First-principles data

compound, symmetry, case, functional, result, experiment
double perovskite WMnCa2O6, -, -, r2SCAN+U, ρ 5.72 g/cm^3; energy above the convex hull of competing phases -22 meV atom⁻¹, -
Pd2ZrSi2(112), #139, -, DFT-r2SCAN, γ_surf 1.58 J m⁻², -
NiRbCl3, #221, -, r2SCAN+rVV10, maximum local magnetic moment 1.52 μB; magnetisation μ_0M 0.00 T; min(E_non-FM) − E_FM -222 meV per magnetic atom, "NiRbCl3 (P63/mmc): ordered moment = 1.3 μB (for Ni, neutron diffraction)"
VLiK2O4, #82, -, DFT-r2SCAN, net magnetization 0.00 Bohr magnetons per atom, -
Fe2TeO6, #8, -, r2SCAN+rVV10, ΔE_f -1.43 eV per atom, -
Be3NiLa, #107, -, DFT-PBE, ρ 5.13 g/cm^3; energy above the convex hull of competing phases 241 meV atom⁻¹; energy of cohesion 4.04 eV per atom; DOS(E_F) 0.48 per eV per atom, -
HfLuSbO6, #150, -, r2SCANh, calculated E_g 5.19 eV, -
O3-type FeNaO2, -, -, r2SCAN+U, maximum local magnetic moment 4.03 μB; magnetisation μ_0M 0.00 T; min(E_non-FM) − E_FM -1 meV per magnetic atom, "saturation moment per atom = 1.25 μB (in a saturating field, pulsed-field magnetization to 25 T); FeNaO2 (β, Pna21): ordered moment = 4.2 μB (for Fe, 290 K)"
Ag2Se, P-4m2, -, DFT-PBE, atomic volume 83.0 Å^3/atom, "Ag2Se (P212121): volume = 19.86 Å³/atom (290 K, diffraction)"
CoCuSe2Br4, #43, -, r2SCAN+rVV10, ΔE_f -0.32 eV per atom, -
rock salt TmAs, -, -, DFT-PBE, ρ 8.57 g/cm^3; energy above the convex hull of competing phases -387 meV atom⁻¹; DOS(E_F) 0.106 per eV per atom, -
LuRu2, Fd-3m, (111) surface, DFT-r2SCAN, E_vac − E_F 2.89 eV, -
PbScNa, #216, -, DFT-r2SCAN, ρ 5.21 g/cm^3; energy above the convex hull of competing phases 207 meV atom⁻¹; energy of cohesion 2.86 eV per atom, -
YLiF4, #88, -, DFT-HSE06, calculated minimum direct band gap 10.34 eV, "band gap = 10.3 eV (scheelite, single crystal)"
Al2La, #141, -, DFT-r2SCAN, atomic volume 25.7 Å^3/atom, -
Chevrel Mo6LiS8, -, -, DFT-r2SCAN, net magnetization 0.00 Bohr magnetons per atom, -